Calculated properties

At the r2SCAN level, Hf<sub>3</sub>Ti<sub>3</sub>C<sub>4</sub> [P3m1, trigonal] (8 GPa) shows a mean atomic volume of 13 Å3/atom.
Experiment gives ZrNi4Zn (F-43m) a = 6.792 Å (powder, X-ray diffraction). At the PBEsol level, ZrNi4Zn [F-43m] shows a cell parameter a of 6.683 angstrom, a ρ<sub>calc</sub> of 8.708 g/cm3, a mean nearest-neighbor separation of 2.488 angstrom, a shortest Ni–X distance (X in the first shell) of 2.347 angstrom and a d<sub>max</sub> from Ni to its first coordination shell of 2.379 angstrom.
According to PBEsol, BAl<sub>3</sub>P<sub>2</sub>As<sub>2</sub> [P3m1, trigonal] has a polycrystalline shear wave velocity of 3.820 km s⁻¹ and a Debye temperature Θ<sub>D</sub> from the average sound velocity of 471.2 K.
According to rev-vdW-DF2, 2H-WTe<sub>2</sub> ((0001) plane strained biaxially by +1.5%, remaining dimensions unchanged) (remark: doubtful) has a conduction-band effective mass of 0.46 m₀.
According to PBE+D3(BJ), In<sub>2</sub>SbBi [P4mm, tetragonal] ((001) biaxial strain, ε = +2.25%) has a cell parameter a of 5.002 angstrom, a lattice constant c of 13.83 angstrom, a ρ<sub>calc</sub> of 8.068 g/cm3, a mean nearest-neighbor separation of 3.090 angstrom, a shortest Sb–X distance (X in the first shell) of 3.049 angstrom and a d<sub>max</sub> from Sb to its first coordination shell of 3.076 angstrom.
At the CHGNet 0.3.0 (machine-learned potential) level, KCdI<sub>3</sub> [Pm-3m, cubic] (4 GPa) shows a lowest zone-center optical phonon frequency (negative if imaginary) of -47.52 cm⁻¹.
Experimentally, Co3Sn2S2 (rhombohedral, R-3m) has a density of 7.25 g/cm³ (298 K, calculated from X-ray cell). According to PBE, Co<sub>3</sub>Sn<sub>2</sub>S<sub>2</sub> [R-3m, rhombohedral] (AFM stacking of FM (0001) layers) has a ρ<sub>calc</sub> of 7.202 g/cm3 and a mean nearest-neighbor separation of 2.310 angstrom.
At the EAM (force field) level, Fe<sub>4</sub>Pt<sub>5</sub>Ni<sub>7</sub> [P-4m2, tetragonal] shows a bulk modulus B<sub>0</sub> of 192 GPa.
According to PBEsol, Al<sub>3</sub>As<sub>2</sub>Sb [Imm2, orthorhombic] (remark: without LO-TO splitting) has a highest optical phonon frequency at Γ of 350 cm⁻¹.
At the LDA level, Ba<sub>2</sub>OCl<sub>2</sub> [Ibam, orthorhombic] shows a mean atomic volume of 27 Å3/atom.
At the PBEsol level, Si<sub>3</sub>GeO<sub>8</sub> [Pmmm, orthorhombic] shows an E<sub>f</sub> of -2.5 eV atom⁻¹.
At the PBEsol level, HfVN2 [P-6m2] shows a bulk modulus B<sub>0</sub> of 298 GPa.